InAl<sub>2</sub>Sb<sub>3</sub> in I-4m2 by r2SCAN meta-GGA → incompressibility 52 GPa
BaCuSn in P4/nmm, in the CaCuSn lattice by HISS+SOC (remark: doubtful) → density of states within about 0.2 eV of the Fermi energy 0.459 states/eV per atom
Au<sub>6</sub>Ag in P4/mmm by SOGGA → formation energy from the elements 0.1 eV per atom
CdI2-type germanium diiodide in P-3m1 by rev-vdW-DF2 → softest optical mode frequency at q = 0 (negative if unstable) 68.97 cm-1, κ<sub>l</sub>,avg (300 K) 1.527 W/mK, phonon thermal conductivity κ<sub>ph</sub> in the plane normal to c at room temperature 1.997 W/mK, c-axis lattice thermal conductivity at room temperature 0.588 W/mK, direction-averaged lattice contribution to the thermal conductivity at room temperature with every element isotopically pure 1.531 W/mK
eta-AuSn<sub>4</sub> in Ccce by WC → density of states within about 0.2 eV of the Fermi energy 0.451 states/eV per atom
VPt<sub>2</sub>Ag in P4/mmm by GGA-PBEsol → formation energy from the elements -0.4 eV per atom
Ba3Zr2PbO9 in P-3m1 by LAK (remark: doubtful) → m<sub>h</sub>* (harmonic average over directions) 1.287 m0
MnCo4Cd2In in Pmmm, on the lattice of MnCo4Al2In by r2SCAN meta-GGA → magnetization M 1.1 μB/atom
MgZn<sub>2</sub>Cd<sub>4</sub>O<sub>7</sub> in Imm2 by GGA-PBEsol → formation energy from the elements -1.4 eV per atom
ordered LaAs<sub>0.5</sub>Sb<sub>0.5</sub> in P4/mmm by TM → density of states within about 0.2 eV of the Fermi energy 0.106 states/eV per atom
TaNbCSe<sub>2</sub> in C2/m by r2SCAN+D3(BJ) → mean Nb–neighbor distance (3 nearest neighbors) 2.240 Å, mean Ta–neighbor distance (3 nearest neighbors) 2.236 Å
CsLi2CeCl6 in R-3 by MACE-MPA-0 (machine-learned potential) → G<sub>VRH</sub> 5.29 GPa, VRH-averaged elastic modulus E 13.87 GPa, Poisson's ratio ν<sub>H</sub> in the Hill approximation 0.310, longitudinal sound speed in the polycrystalline material 2.820 km s⁻¹, transverse wave speed c<sub>T</sub> in a polycrystalline solid 1.479 km s⁻¹, Debye temperature from elastic constants 151.6 K
InGaGe<sub>2</sub>O<sub>7</sub> in Imma by HSE06 hybrid DFT → largest normal-mode wavenumber at the simulation cell's Brillouin-zone center 895.2 cm-1
KBrF<sub>2</sub> in C2/m by r2SCAN meta-GGA → calculated bandgap 3.5 eV
ZrMo<sub>2</sub>Te<sub>6</sub> in P-31m by r2SCAN+rVV10 → density of states within about 0.2 eV of the Fermi energy 0.508 states/eV per atom
NiPt3 in Pmmm, on the lattice of NiCu3 by r2SCAN meta-GGA (remark: without LO-TO splitting) → highest-frequency Γ mode without LO–TO splitting 362 cm-1
ordered Sc<sub>0.25</sub>Al<sub>0.75</sub>N in Amm2, P = 20 GPa by PET-MAD-S 1.6 (machine-learned potential) → average volume per atom 10 A^3/atom
Ga<sub>2</sub>Al<sub>2</sub>N<sub>3</sub>Sb in Cm by HSE06 hybrid DFT → density of states within about 0.2 eV of the Fermi energy 0.150 states/eV per atom
CdLaZnIn2 in #119 by GGA-PBEsol → density of states within about 0.2 eV of the Fermi energy 0.280 states/eV per atom, intraband plasma frequency ω<sub>p</sub> (isotropic average) 4.164 eV, in-plane Drude plasma frequency 4.332 eV, bare c-axis plasma frequency ω<sub>p</sub>,c 3.805 eV, orientation-averaged ρλ product 22.02 10⁻¹⁶ Ω m², product of resistivity and electron mean free path in the ab plane 21.74 10⁻¹⁶ Ω m²
Ti3Ir2Pt in P4/mmm, +2.4% biaxial strain in the (001) plane, other dimensions held by HSE06 hybrid DFT (remark: doubtful: the k-mesh, or the interpolation on it, may be too coarse) → softest optical mode frequency at q = 0 (negative if unstable) -28.07 cm-1
CsRbLi<sub>2</sub>Br<sub>4</sub> in Amm2 by HSE06 hybrid DFT → a-axis length 7.798 Å, lattice parameter b 4.434 Å, lattice constant c 15.59 Å, mass density 3.399 g cm⁻³, mean nearest-neighbour (NN) spacing 2.799 Å, mean Br–neighbor distance (2 nearest neighbors) 2.551 Å
strontium stannate (SrSnO<sub>3</sub>) in Pm-3m, P = 10 GPa by HLE16 → mean electronic dielectric constant ε<sub>∞</sub> 3.540, mean long-wavelength refractive index 1.881, birefringence (n<sub>e</sub> − n<sub>o</sub>) 0.000
LuScIn<sub>2</sub>N<sub>4</sub> in P2/m by PET-OMAD-S (machine-learned potential) → incompressibility 192 GPa
MgHgGe<sub>2</sub>As<sub>4</sub> in I-4, +2.4% [001] uniaxial strain, lateral dimensions fixed by HSE06 hybrid DFT → calculated minimum direct energy gap 0.532 eV, strain-induced change in total energy 3.635 meV per atom, longitudinal stress in uniaxial tension (+) or compression (−) 1.924 GPa
La<sub>2</sub>MnCoSi<sub>6</sub> in Amm2, biaxially strained by -1.5% in the (001) plane by MGGAC → density of states within about 0.2 eV of the Fermi energy 0.412 states/eV per atom
gadolinium oxide (Gd<sub>2</sub>O<sub>3</sub>) in R-3c by MACE-MPA-0 (machine-learned potential) → average volume per atom 16 A^3/atom; vs lab value: Gd2O3 (Ia-3): volume 15.70 Å³/atom (diffraction)
TiAg<sub>2</sub> in Cmcm by AM05 (remark: not the ground state) → magnetization M 0.2 μB/atom
ScAgS<sub>2</sub> in P-42<sub>1</sub>m by DD-r2SCANH → calculated minimum direct energy gap 1.558 eV
NiAl<sub>4</sub> in R-3m, in the AgAl<sub>4</sub> lattice by HSE06 hybrid DFT → density of states within about 0.2 eV of the Fermi energy 0.319 states/eV per atom
CdZn<sub>4</sub>Se<sub>4</sub>Te in R3m, biaxially strained by -0.8% in the (11-20) plane by r2SCAN meta-GGA → strain-induced change in total energy 1.095 meV per atom, average in-plane stress (σ<sub>xx</sub> + σ<sub>yy</sub>)/2 (tensile > 0) -0.879 GPa
fergusonite lutetium niobate, +1.6% uniaxial strain parallel to [100] by r2SCAN meta-GGA → a-axis length 7.127 Å, lattice parameter b 10.81 Å, lattice constant c 5.084 Å, mass density 7.719 g cm⁻³, mean nearest-neighbour (NN) spacing 1.945 Å, smallest first-neighbour distance of lutetium 2.285 Å; vs lab value: LuNbO4 (C2/c): a = 6.981, b = 10.827, c = 5.041 Å (single crystal, single-crystal X-ray diffraction, on the paper's own axes)
L12 FePt3 in Pm-3m, +3% uniaxial strain along [110], other dimensions held by GGA-PBEsol (remark: not the ground state; without LO-TO splitting) → highest-frequency Γ mode without LO–TO splitting 184 cm-1